{"compound": "O5 Sb2", "space_group": "C2/c, No. 15", "experiment": "formation enthalpy = -971.9 kJ/mol (298 K)", "method": "RPBE", "E_f [eV atom⁻¹]": -1.0}
{"compound": "C54 TiSi2", "experiment": "formation enthalpy = -42.9 kcal/mol, or -0.62 eV/atom (orthorhombic)", "method": "BEEF-vdW, with its ensemble's spread", "E_f [eV atom⁻¹]": -0.5}
{"compound": "B4 Re1", "space_group": "P6_3/mmc, No. 194", "method": "HSE06, corrected for spin-orbit coupling", "E_f [eV atom⁻¹]": -0.2}
{"compound": "monoclinic Sr2CaWO6", "method": "MS2", "E_f [eV atom⁻¹]": -2.9}
{"compound": "B11 TiAu", "space_group": "P4/nmm", "method": "LAK", "E_f [eV atom⁻¹]": -0.4}
{"compound": "Ba1 O9 Si3 Ti1", "space_group": "P-6c2, No. 188", "method": "r2SCAN", "E_f [eV atom⁻¹]": -3.2}
{"compound": "orthorhombic GeS", "space_group": "Pnma, No. 62", "experiment": "formation enthalpy = -69 kJ/mol (298 K)", "method": "PBE", "E_f [eV atom⁻¹]": -0.3}
{"compound": "Te3 Tl2", "space_group": "Cc, No. 9", "experiment": "Te3 Tl2 (C2/c): formation enthalpy = -90.2 kJ/mol (at 298 K, by electromotive force measurements)", "method": "optB86b-vdW", "E_f [eV atom⁻¹]": -0.1}
{"compound": "fluorite-type AuIn2", "experiment": "formation enthalpy = -18 kcal/mol (298.15 K)", "method": "optB88-vdW", "E_f [eV atom⁻¹]": -0.2}
{"compound": "rocksalt SrTe", "space_group": "Fm-3m, No. 225", "method": "r²SCAN, corrected for spin-orbit coupling", "E_f [eV atom⁻¹]": -2.0}
{"compound": "ferruccite (NaBF4)", "space_group": "Cmcm", "experiment": "formation enthalpy = -3.186 eV/atom (298.15 K, National Bureau of Standards critical evaluation of thermochemical measurements)", "method": "LAK", "E_f [eV atom⁻¹]": -3.2}
{"compound": "Ge1 S3 Sn1", "space_group": "P2_1/c, No. 14", "method": "rVV10", "E_f [eV atom⁻¹]": -0.4}
{"compound": "cubic BaF2", "space_group": "Fm-3m", "experiment": "formation enthalpy = -4.1703 eV/atom (298 K)", "method": "r²SCAN0", "E_f [eV atom⁻¹]": -4.3}
{"compound": "monoclinic NiP2", "space_group": "C2/c", "experiment": "formation enthalpy = -40 kcal/mol (298 K)", "method": "r²SCAN+D4", "E_f [eV atom⁻¹]": -0.4}
{"compound": "Cu1 K2 Nb1 S4", "space_group": "Fddd, No. 70", "method": "HSE06", "E_f [eV atom⁻¹]": -1.2}
{"compound": "chalcopyrite CuAlS2", "space_group": "I-42d", "method": "OFR2", "E_f [eV atom⁻¹]": -0.9}